Calculated properties

Cu4Zr3Ge2 (P-62m), +2% axial strain along [1-100] at fixed cross-section; PW91; average DOS within approximately ±0.2 eV of the Fermi level 0.382 states/eV per atom
Ga2InYO6 (R3), +1% isotropic strain within the (10-10) plane; SevenNet-0 (machine-learned potential); volume per atom 12.1 Å^3/atom
BiInCa3Ba3O2 (P-4m2); r2SCAN; formation enthalpy -1.58 eV per atom
GaLiGe (P63mc); rSCAN; volume per atom 17.2 Å^3/atom; vs observed: volume = 17.07 Å³/atom (diffraction)